Computed values

1. C2H12N12O4 in C2/c, no. 15, at a pressure of 2 GPa: LDA electron effective mass m* 7.85 m₀
2. Ag2GeSiTe4 in Fmm2, no. 42: r2SCAN volume per atom 30.7 Å3/atom
3. Cl3I in P-1, no. 2, at a pressure of 1.5 GPa: rev-vdW-DF2 electron effective mass m* 0.48 m₀
4. Ag2GaMnSe4 in Fmm2, no. 42: PBEsol magnetic moment 0.50 μB/atom
5. Hf3In3Pd2 in P-62m, no. 189: PBEsol volume per atom 19.6 Å3/atom
6. Co2CuO4Pd in P2/m, no. 10: r2SCAN crystallographic density D_x 7.277 g/cm^3, average nearest-neighbor distance 1.897 angstrom, lattice parameter a 4.903 angstrom, unit cell dimension b 2.815 angstrom, c lattice constant 6.042 angstrom, β (conventional cell) 105.7 degrees
7. CCl3F3Ge in C2/m, on the lattice of CCl3F3Si: LDA (remark: doubtful) electron effective mass m* 2.74 m₀
8. HgSiSe in P3m1, at 3 GPa: r2SCAN volume per atom 21.5 Å3/atom
9. HfMnPd6 in P4/mmm, no. 123: PET-OMat-S (machine-learned potential) bulk modulus B_0 150 GPa
10. PtS6SnTi in R3, no. 146, under biaxial strain of -1% in the (0001) plane: LDA volume per atom 19.3 Å3/atom
11. TiAg in P4/mmm: HSE06 volume per atom 17.0 Å3/atom [experiment: volume = 17.17 Å³/atom (diffraction)]
12. MgScNO in Pbcm: PBEsol electron effective mass m* 0.61 m₀
13. CoTaW2 in Fm-3m, no. 225: PBEsol (remark: not the ground state) volume per atom 14.9 Å3/atom
14. BP in P42/mnm, no. 136: GFN1-xTB (tight binding) volume per atom 12.7 Å3/atom [experiment: BP (F-43m): volume = 11.77 Å³/atom (diffraction)]
15. Br2Cl4HOs in C2/m, no. 12, under biaxial strain of -2% in the (100) plane: LDA (remark: doubtful: the gap is so narrow that the bands may be crossed or inverted) calculated band-gap energy 0.06 eV
16. AgAl4Ba2Mg in C2/m, no. 12, +0.8% uniaxial deformation along [010]: r²SCAN+SOC DOS near E_F (about ±0.2 eV) 0.598 states/eV per atom
17. CoPd3 in R-3m, at 10 GPa: LDA calculated band-gap energy 0.00 eV
18. CuMg8Pd2Pt4Zn in P2/m, no. 10: r2SCAN crystallographic density D_x 8.732 g/cm^3, average nearest-neighbor distance 2.706 angstrom, lattice parameter a 7.749 angstrom, unit cell dimension b 4.430 angstrom, c lattice constant 7.761 angstrom, β (conventional cell) 110.0 degrees
19. AgAlCu in Imma, no. 74: r2SCAN crystallographic density D_x 7.563 g/cm^3, average nearest-neighbor distance 2.596 angstrom, lattice parameter a 4.896 angstrom, unit cell dimension b 5.166 angstrom, c lattice constant 6.889 angstrom, average distance from the Ag site to its 16 nearest neighbors 2.952 angstrom
20. Ti2Ni2SiGe in P21/m, at 4 GPa: HSE06 calculated band-gap energy 0.00 eV
21. CN2Na2 in C2/m, no. 12, under biaxial strain of +1% in the (001) plane: HSE06 distance from N to its farthest first-shell neighbor 1.232 angstrom, out-of-plane strain normal to (001) -0.704 %
22. Na2PbSe4Si in I-42m, no. 121: WC (remark: doubtful) electron effective mass m* 0.55 m₀
23. C10H8I2N2Pt in C2/c, no. 15, at a pressure of 6 GPa: r2SCAN (remark: doubtful) electron effective mass m* 2.46 m₀
24. As2CuIrLa2O2 in P-4m2, no. 115, under biaxial strain of -3% in the (001) plane: TM DOS near E_F (about ±0.2 eV) 0.463 states/eV per atom